monoclinic ordered Ge0.5Si0.5O2 (C2), under biaxial strain of +4.5% in the (001) plane, other dimensions fixed | HSE06@PBE | calculated smallest direct gap: 5.970 eV
wurtzite magnesium telluride | DFT-PBE | calculated smallest direct gap: 2.399 eV; vs expt.: band gap = 3.49 eV (β, wurtzite, direct)
chalcopyrite zinc tin antimonide, under 1 GPa pressure | r²SCANh | calculated smallest direct gap: 0.708 eV; vs expt.: ZnSnSb2 (chalcopyrite, I-42d) at ambient pressure: band gap = 0.4 eV (298 K)
W2Mo2S5Se3, sheet, +3.6% uniaxial strain in its plane, at right angles to a shortest lattice vector | HSE06@PBE | calculated smallest direct gap: 1.932 eV
BaTiO3 (Amm2) | rSCAN | calculated smallest direct gap: 3.203 eV; vs expt.: BaTiO3 (tetragonal, P4mm): smallest direct gap = 3.13 eV (single crystal, 298 K, from k^2 extrapolation, optical absorption edge)
ScInNb2S4Se4, nanosheet, +4% in-plane biaxial strain | DFT-PBE | calculated smallest direct gap: 0.181 eV
monoclinic Al2GaP3 (Cc), +1.5% equibiaxial strain in (001) | HSE06@PBE | calculated smallest direct gap: 2.615 eV
titanium dibromide, nanosheet, at the lattice parameters of ZrBr2 | DFT-HSE06 | calculated smallest direct gap: 0.838 eV
wurtzite CdS (P63mc) | PBE0@PBE | calculated smallest direct gap: 2.677 eV; vs expt.: band gap = 2.42 eV
NaBH8O7 (P-1), +2% biaxial strain in the (001) plane | HSE06@PBE | calculated smallest direct gap: 6.267 eV
LiSr2CoN2 (P42/mnm), spins alternating (001) planes | DFT (LDA) (remark: doubtful: the gap is so narrow that the bands may be crossed or inverted) | calculated smallest direct gap: 0.311 eV
trigonal BaCa2F6 (P-3m1), -0.8% equibiaxial strain in (0001) | DFT-PBEsol | calculated smallest direct gap: 6.693 eV
trigonal strontium cerate (P3m1), -1% equibiaxial strain in (0001) | PBEsol0 | calculated smallest direct gap: 4.379 eV
tetragonal Cu2InAlS4 (I-4) | PBE+D3 | calculated smallest direct gap: 0.654 eV
Al2PAs (P-4m2), +3% shear strain between [001] and [110] | PBE+D3 | calculated smallest direct gap: 1.349 eV
ZnHgTe2 (P-4m2), +1.5% biaxial strain in the (001) plane, other dimensions held | rSCAN | calculated smallest direct gap: 0.443 eV
rutile magnesium fluoride (P42/mnm), under 2.5 GPa pressure | DFT (LDA) | calculated smallest direct gap: 6.883 eV; vs expt.: MgF2 (P42/mnm) at ambient pressure: band gap = 12.2 eV
tetragonal AgTlI2 (I4/mcm), -1% equibiaxial strain in (001) | HSE06@PBE | calculated smallest direct gap: 1.873 eV
trigonal MgCd4ZnS6 (P3m1), under biaxial strain of +2.4% in the (10-10) plane, other dimensions fixed | PW91 | calculated smallest direct gap: 1.185 eV
orthorhombic ordered Mg0.5Zn0.5O (Pmn21), under uniaxial strain of -2.4% in the [001] direction, other dimensions fixed | DFT-HSE06 | calculated smallest direct gap: 3.441 eV; vs expt.: Mg0.5Zn0.5O (alloy, P63mc): band gap = 4.5 eV (film)
trigonal ZrSnSSe3 (P3m1) | rev-vdW-DF2 | calculated smallest direct gap: 0.851 eV
Sc2Cd3SnO8 (Cm), +3% uniaxial strain along [001], other dimensions held | DFT-r2SCAN | calculated smallest direct gap: 1.563 eV
orthorhombic ordered Ge0.5Sn0.5O2 (Cmmm) | GW (G₀W₀@LDA) | calculated smallest direct gap: 2.851 eV
Pb2SeTe (R-3m) | PBE0 | calculated smallest direct gap: 1.630 eV; vs expt.: PbSe0.5Te0.5 (alloy, Fm-3m): band gap = 0.3 eV (300 K, optical gap)